{"compound": "K2PtF4Cl2", "space_group": "#139", "method": "GGA-PBEsol", "me* [m₀]": 0.78}
{"compound": "Ca2CdSe3", "space_group": "#71", "method": "HISS", "calculated minimum direct band gap [eV]": 1.454}
{"compound": "zinc-blende GaN", "space_group": "#216", "system": "at a pressure of 8 GPa", "method": "r²SCAN", "atomic volume [A^3/atom]": 11.0, "expt.": "GaN (P63mc) at ambient pressure: volume 11.52 Å³/atom (diffraction)"}
{"compound": "Hf2TiSi6", "space_group": "#21", "method": "SevenNet-0 (machine-learned potential)", "atomic volume [A^3/atom]": 15.4}
{"compound": "ordered Sn0.5Si0.5P", "space_group": "#8", "method": "r2SCAN+D3(BJ)", "crystallographic density Dx [g cm⁻³]": 3.700, "mean nearest-neighbor separation [angstrom]": 2.324, "cell parameter a [angstrom]": 6.410, "lattice parameter b [angstrom]": 11.10, "lattice parameter c [angstrom]": 8.182, "β (conventional cell) [degrees]": 105.1}
{"compound": "BaPb3SbSe2Br", "space_group": "#71", "method": "PET-OMAD-S (machine-learned potential)", "formation energy from the elements [eV/atom]": -0.73}
{"compound": "La2H2ClI3", "space_group": "#156", "system": "in the Y2H2ClI3 lattice", "method": "DD-PBE0", "calculated band gap [eV]": 4.06}
{"compound": "ZrAuCu", "space_group": "P-6m2", "method": "MACE-MPA-0 (machine-learned potential)", "atomic volume [A^3/atom]": 17.4}
{"compound": "TaNS", "space_group": "#12", "method": "GGA-PBEsol", "remark": "doubtful: it relaxed to a cell whose proportions differ from the given one's by over 8%", "polycrystalline shear wave velocity [km/s]": 1.536, "ΘD (elastic) [K]": 192.6}
{"compound": "InGa5Bi6", "space_group": "P3m1", "system": "-3% biaxial strain in the (0001) plane, other dimensions held", "method": "r²SCAN", "mean nearest-neighbor separation [angstrom]": 2.715, "shortest Bi–X distance (X in the first shell) [angstrom]": 2.701, "distance from bismuth to the furthest atom in its first coordination sphere [angstrom]": 2.867}
{"compound": "Y5SbBi4", "space_group": "#71", "method": "r²SCAN", "atomic volume [A^3/atom]": 31.3}
{"compound": "B5N2P2As", "space_group": "#119", "system": "uniaxially strained by -3% along [001]", "method": "MACE-MPA-0 (machine-learned potential)", "atomic volume [A^3/atom]": 9.7}